Calculated properties

| compound | space group | system | functional | remark | top zone-centre optical mode [cm^-1] | measured |
|---|---|---|---|---|---|---|
| β-tin | - | +2.4% isotropic strain within the (001) plane | GFN1-xTB (tight binding) | without LO-TO splitting | 188 | Sn (β-Sn, I41/amd): highest zone-centre phonon 126.6 cm⁻¹ (Γ5 mode, zero-pressure value of fit to pressure data, Raman spectroscopy) |
| ZrTaGe2 | P4/mmm | - | DFT-PBEsol | without LO-TO splitting | 290 | - |
| KS3Br | R3m | - | DFT-PBEsol | without LO-TO splitting | 517 | - |
| tetragonal W2Ta | I4/mmm | - | DFT-PBEsol | without LO-TO splitting | 210 | - |
| CuAu-ordered Ga0.5Al0.5As | P-4m2 | +2.4% isotropic strain within the (110) plane | DFT-PBEsol | without LO-TO splitting | 359 | - |
| trigonal GaAl2P2Sb | P3m1 | - | DFT (LDA) | without LO-TO splitting | 421 | - |
| hexagonal Ta2RuN3 | P-62m | - | MACE-MPA-0 (machine-learned potential) | without LO-TO splitting | 503 | - |
| antifluorite K2O | Fm-3m | - | DFT-PBEsol | without LO-TO splitting | 206 | - |
| trigonal TiSiC2 | P3m1 | - | DFT-PBEsol | without LO-TO splitting | 722 | - |
| AlB2-type scandium diboride | - | - | DFT-PBEsol | without LO-TO splitting | 768 | - |
| layered lithium cobalt oxide | R-3m | - | PET-OMAD-S (machine-learned potential) | without LO-TO splitting | 593 | highest zone-centre phonon 595 cm⁻¹ (rhombohedral layered, Raman spectroscopy) |
| Ni2B | I4/mcm | - | PET-OMAD-S (machine-learned potential) | without LO-TO splitting | 494 | - |
| rhombohedral zinc germanium nitride (ZnGeN2) | R-3m | under biaxial strain of -3.6% in the (0001) plane, other dimensions fixed | DFT-PBEsol | without LO-TO splitting | 692 | unstrained ZnGeN2 (Pna21): highest zone-centre phonon 785.9 cm⁻¹ (single crystal, polarized micro-Raman) |
| tetragonal ordered Ga0.5Al0.5P | P-4m2 | - | DFT-PBEsol | without LO-TO splitting | 434 | - |
| tetragonal Al3PAs2 | I-4m2 | - | DFT-PBEsol | without LO-TO splitting | 423 | - |
| cubic CoCuAl2 | Fm-3m | - | EAM (force field) | without LO-TO splitting | 274 | - |
| hexagonal VMo3N4 | P-6m2 | - | PET-OMAD-S (machine-learned potential) | without LO-TO splitting | 600 | - |
| TiMoC | I41md | - | DFT-PBEsol | without LO-TO splitting | 713 | - |
| rhombohedral W4Ti | R-3m | - | DFT-PBEsol | without LO-TO splitting | 293 | - |
| cristobalite-type boron arsenate | - | 2.5 GPa | DFT-PBEsol | without LO-TO splitting | 937 | - |
| tetragonal Ga2AlP2As | I-4m2 | - | PET-OMat-S (machine-learned potential) | without LO-TO splitting | 422 | - |
| NiAgCu2 | I4/mmm | - | EAM (force field) | without LO-TO splitting | 237 | - |
| 2H-silicon carbide | P63mc | 6 GPa | GFN1-xTB (tight binding) | without LO-TO splitting | 744 | SiC (3-layer polytype, F-43m) at ambient pressure: highest zone-centre phonon 795 cm⁻¹ (Raman) |
| tetragonal HfCo2Si2 | I4/mmm | - | DFT-PBEsol | without LO-TO splitting | 536 | - |
| trigonal magnesium antimonide | - | 1 GPa | PET-OMAD-S (machine-learned potential) | without LO-TO splitting | 247 | - |
| orthorhombic MoAg | Pmma | - | PW91 | without LO-TO splitting | 204 | - |
| CdCl2-type CdBr2 | R-3m | at 1 GPa | PBE+D3(BJ) | without LO-TO splitting | 162 | - |
| cubic titanium nickel tin (TiNiSn) | F-43m | with the lattice vectors of HfNiSn | PW91 | without LO-TO splitting | 203 | unstrained TiNiSn (F-43m): highest zone-centre phonon 255 cm⁻¹ (Raman spectroscopy) |
| tetragonal HfTiNbN3 | I4mm | - | MACE-MPA-0 (machine-learned potential) | without LO-TO splitting | 564 | - |
| rhombohedral cadmium chloride (CdCl2) | R-3m | - | PBE+D3(BJ) | without LO-TO splitting | 225 | - |
| orthorhombic K2AuP | Cmcm | - | PET-OMAD-S (machine-learned potential) | without LO-TO splitting | 316 | - |
| β-BaCu2S2 | - | - | DFT-PBEsol | without LO-TO splitting | 302 | - |